{"compound": "Zr5In2C3H2", "space_group": "P3m1", "method": "PBEsol", "volume [Å³ per atom]": 14.7}
{"compound": "BeAl₂O₄", "space_group": "Fd3̄m, No. 227", "method": "PBEsol", "formation energy [eV per atom]": -2.98, "expt.": "BeAl2O4 (Pnma): formation enthalpy -2301 kJ/mol (298 K, Kubaschewski's thermochemical tables)"}
{"compound": "Ta₆NbVP₈", "space_group": "Cmm2, No. 35", "method": "r²SCAN", "density [g/cm³]": 9.89, "energy above competing phases [meV/atom]": 21, "cohesive energy [eV/atom]": 6.37, "states at Fermi level [per eV per atom]": 0.05}
{"compound": "TlIn₇P₈", "space_group": "F4̄3m, No. 216", "method": "evGW0", "theoretical band gap [eV]": 1.12}
{"compound": "ZnMnSnO₄", "space_group": "P4₁22, No. 91", "method": "r²SCAN", "largest atomic moment [μB]": 4.10, "magnetisation [T]": 0.00, "lead of parallel spins over the best other order [meV per magnetic atom]": -52}
{"compound": "ScTi5N3", "space_group": "C2/m", "method": "r²SCAN", "bulk modulus [GPa]": 178}
{"compound": "Ra₂Ba₂O(O₂)₃", "space_group": "Cmmm, No. 65", "method": "HSE06", "theoretical band gap [eV]": 3.70}
{"compound": "Rb₂ZnSiH₆", "space_group": "P6₃mc, No. 186", "method": "r²SCAN", "shear modulus [GPa]": 4, "Young's modulus [GPa]": 10}
{"compound": "TlLa₃O₆", "space_group": "R3̄, No. 148", "method": "HSEsol", "formation energy [eV per atom]": -2.85}
{"compound": "BeSi₃As₂", "space_group": "I4̄m2, No. 119", "system": "(001) facet", "method": "r²SCAN", "ionization potential [eV]": 4.92}
{"compound": "Zn₃BeTe₄", "space_group": "R3m, No. 160", "system": "(112̄0) facet", "method": "r2SCAN+rVV10", "ionization potential [eV]": 5.44}
{"compound": "MgZn₂BeTe₄", "space_group": "I4̄2m, No. 121", "method": "r2SCAN+rVV10", "volume [Å³ per atom]": 27.8}
{"compound": "InS", "space_group": "P3̄m1, No. 164", "method": "the study of doping limits (r2SCAN+rVV10, against HSE06's band edges)", "p-type doping limit above the valence-band top [eV]": -0.02, "n-type doping limit below the conduction-band bottom [eV]": -0.71}
{"compound": "HfIn", "space_group": "Cmcm, No. 63", "system": "(001) facet", "method": "PBEsol", "work function [eV]": 4.03}
{"compound": "Ta3O6N", "space_group": "Cc", "method": "r2SCAN+rVV10", "density [g/cm³]": 9.11, "energy above competing phases [meV/atom]": 79, "cohesive energy [eV/atom]": 7.48}
{"compound": "In₈AsP₇", "space_group": "F4̄3m, No. 216", "method": "r2SCAN+rVV10", "density [g/cm³]": 4.87, "energy above competing phases [meV/atom]": 2, "cohesive energy [eV/atom]": 3.42}
{"compound": "CaCd(AsO₄)(OH)", "space_group": "P2₁2₁2₁, No. 19", "method": "HSE06", "theoretical band gap [eV]": 4.41}
{"compound": "TlBi₄In₆GaS₁₈", "space_group": "Pm, No. 6", "system": "neutral S vacancy", "method": "HSE06+D3", "change of the net moment by a vacancy [μB]": 0.00}
{"compound": "NaNbN₂", "space_group": "R3, No. 146", "method": "r²SCAN", "shear modulus [GPa]": 26, "Young's modulus [GPa]": 66}
{"compound": "Pt8Be", "space_group": "I4/mmm", "method": "r²SCAN", "bulk modulus [GPa]": 263}
{"compound": "La₂CuScO₆", "space_group": "P2₁/c, No. 14", "method": "r²SCAN", "formation energy [eV per atom]": -3.00}
{"compound": "VRu₂", "space_group": "Immm, No. 71", "method": "r²SCAN", "net magnetic moment [μB per atom]": 0.00}
{"compound": "BeSi₂C₂", "space_group": "P3m1, No. 156", "method": "HSE06 with spin-orbit coupling", "theoretical band gap [eV]": 0.22}
{"compound": "AlV₂O₄", "space_group": "P2/m, No. 10", "method": "r²SCAN", "volume [Å³ per atom]": 9.7, "expt.": "AlV2O4 (Fd-3m): volume 9.82 Å³/atom (diffraction)"}
{"compound": "Hf₂Ti₆N₇", "space_group": "Fm3̄m, No. 225", "method": "r²SCAN", "bulk modulus [GPa]": 247}
{"compound": "YPt₅Al", "space_group": "P4/mmm, No. 123", "system": "(001) facet", "method": "r²SCAN", "work function [eV]": 4.46}
{"compound": "Os₂Al₂Si", "space_group": "P4/nmm, No. 129", "method": "r²SCAN", "theoretical band gap [eV]": 0.00}
{"compound": "Ag₃AuRu₂(SO₄)₆", "space_group": "P1̄, No. 2", "method": "r²SCAN", "formation energy [eV per atom]": -1.08}
{"compound": "NaAlGe₂P₄", "space_group": "Pc, No. 7", "system": "(210) facet", "method": "r²SCAN", "surface energy [J/m²]": 0.54}
{"compound": "Mg₁₂TcAs₅N₁₈", "space_group": "Cm, No. 8", "method": "r2SCANh", "theoretical band gap with spin-orbit coupling [eV]": 1.76, "density [g/cm³]": 3.91, "energy above competing phases [meV/atom]": 21}
{"compound": "LiMgAl₄V₆O₁₆", "space_group": "R3m, No. 160", "method": "r²SCAN", "bulk modulus [GPa]": 195}
{"compound": "PoO2", "space_group": "Fm-3m", "system": "(211) surface", "method": "r2SCAN+rVV10", "remark": "perhaps lowered by a distortion", "surface energy [J/m²]": 0.84}